Pd₃Ge (space group Fm-3m); SCAN+rVV10; volume: 14.5 Å3/atom
Pd₂Se₃ (space group R-3m); r2SCAN+rVV10; volume: 19.6 Å3/atom
SnZn₅SeTe₅ (space group Cm); r²SCAN; volume: 29.0 Å3/atom
GaAs5Se6Te3 (space group P3m1); rev-vdW-DF2; volume: 24.5 Å3/atom
BiSb₃Te₃ (space group R-3m); r2SCAN+D3(BJ); volume: 32.8 Å3/atom
Cs₄Mg₂Cd₂Sb₃As (space group Fmm2), at 1 GPa; r²SCAN; volume: 34.0 Å3/atom
C7H9N (space group C2/c); r2SCAN+D3(BJ) (remark: doubtful: two programs disagree under rVV10); volume: 8.7 Å3/atom [lab value: volume = 9.41 Å³/atom (150 K, diffraction)]
aluminum tetraoxycarbide (space group Cmc2₁), +1% equibiaxial strain in (001); PET-OMat-S (machine-learned potential); volume: 12.8 Å3/atom [lab value: unstrained Al4CO4 (Cmc21): volume = 12.46 Å³/atom (diffraction)]
WSnPtS₆ (space group P3m1); r2SCAN+rVV10; volume: 20.1 Å3/atom
Mn₇Pd₉ (space group I4/mmm); r²SCAN; volume: 14.8 Å3/atom
CdCoOS (space group P4/nmm); r²SCAN; volume: 16.0 Å3/atom
CsTlPdSe₂ (space group Imm2); DFT-LDA; volume: 27.7 Å3/atom